ordered Hf<sub>0.75</sub>Ti<sub>0.25</sub>C [P4/mmm] was studied in r2SCAN, where its volume equals 12 Å³/atom.
Within r²SCAN+SOC, AgAl<sub>2</sub>Cu [Cmme] is found to have a volume of 15 Å³/atom.
Within r²SCAN+rVV10, BaNi<sub>2</sub>O<sub>7</sub>Sn<sub>2</sub> [I4/mmm] (remark: not the ground state) is found to have a volume of 12 Å³/atom.
wurtzite beryllium telluride (-1.2% (0001) biaxial strain) was studied in GFN1-xTB (tight binding), where its volume equals 21 Å³/atom.
BrINiSe<sub>6</sub> [P1] was studied in rVV10, where its volume equals 28 Å³/atom.
Within r2SCAN, CaCl<sub>6</sub>GeNa<sub>2</sub> [R3] (-2.25% (0001) biaxial strain) is found to have a volume of 25 Å³/atom.
Within PET-OMat-S (machine-learned potential), Hf3Sn [Pm-3n] is found to have a volume of 22 Å³/atom.
Measurements on Ba2BiO6Sb (R-3) find a volume of 15.66 Å³/atom (diffraction). rhombohedral Ba<sub>2</sub>BiO<sub>6</sub>Sb was studied in LDA, where its volume equals 15 Å³/atom.
CuW [P4/mmm] was studied in PET-OMat-S (machine-learned potential), where its volume equals 14 Å³/atom.
Within r2SCAN, Cu<sub>4</sub>KP<sub>3</sub> [R-3m] is found to have a volume of 17 Å³/atom.
Within r2SCAN, niobium diphosphide [C2/m] (+1% (001) biaxial strain) is found to have a volume of 16 Å³/atom.
rocksalt lanthanum monoxide (-1.5% (001) biaxial strain) was studied in LAK, where its volume equals 17 Å³/atom.
BaSn<sub>2</sub>Te<sub>4</sub>Tl<sub>2</sub> [C2/m] (+3% axial strain in the [010] direction) was studied in r²SCAN+rVV10, where its volume equals 36 Å³/atom.
Within HSE06, C<sub>3</sub>NbVW [Amm2] is found to have a volume of 10 Å³/atom.
Within PET-OMat-S (machine-learned potential), Co<sub>3</sub>TaTi<sub>4</sub> [P4/mmm] is found to have a volume of 14 Å³/atom.
InGaCdO4 [R3m] was studied in PET-MAD-S 1.6 (machine-learned potential), where its volume equals 13 Å³/atom.
GeLi<sub>2</sub>RaSe<sub>4</sub> [I-42m] (-0.8% (001) biaxial strain) was studied in PET-MAD-S 1.6 (machine-learned potential), where its volume equals 27 Å³/atom.
IMgO<sub>6</sub>Tl [P312] (at a pressure of 12 GPa) was studied in LDA, where its volume equals 11 Å³/atom.
Within PET-OMat-S (machine-learned potential), BaCo<sub>2</sub>Sb<sub>2</sub> [I4/mmm] is found to have a volume of 24 Å³/atom.
Within r2SCAN, N<sub>2</sub>NiPb<sub>2</sub> [Fmmm] is found to have a volume of 18 Å³/atom.
Ag<sub>3</sub>InSr<sub>2</sub> [Cm] was studied in PET-MAD-S 1.6 (machine-learned potential), where its volume equals 27 Å³/atom.
Experimentally, O4Sr2V (I4/mmm) has a volume of 13.22 Å³/atom (diffraction). Within SevenNet-l3i5 (machine-learned potential), alpha-O<sub>4</sub>Sr<sub>2</sub>V [I4/mmm] is found to have a volume of 14 Å³/atom.
Within r2SCAN, As<sub>2</sub>Cs<sub>2</sub>LiNa<sub>3</sub> [Pm] is found to have a volume of 32 Å³/atom.
Al6As5Sb [P-4m2] was studied in GFN1-xTB (tight binding), where its volume equals 22 Å³/atom.
InIrMgZr [F-43m] (+3% axial strain in the [110] direction) was studied in PET-OMat-S (machine-learned potential), where its volume equals 18 Å³/atom.
Within LDA, Rh<sub>7</sub>Ti [Fm-3m] (+1% (001) biaxial strain) is found to have a volume of 13 Å³/atom.
Ti4IrAg [P4/mmm] was studied in r²SCAN+SOC, where its volume equals 16 Å³/atom.
ordered Sn<sub>0.9</sub>Si<sub>0.1</sub> [R3m] was studied in LDA, where its volume equals 33 Å³/atom.
Within r2SCAN, PbSi<sub>3</sub> [C2/m] is found to have a volume of 24 Å³/atom.
AlBa<sub>3</sub>FO<sub>4</sub> [I4/mcm] was studied in r2SCAN, where its volume equals 17 Å³/atom.
Within PBEsol, Ga<sub>2</sub>TaTi<sub>4</sub>V [I4/mmm] (-1% (001) biaxial strain) is found to have a volume of 15 Å³/atom.
Measurements on GaAs (F-43m) find a volume of 22.59 Å³/atom (diffraction). Within r2SCAN, wurtzite gallium monoarsenide is found to have a volume of 23 Å³/atom.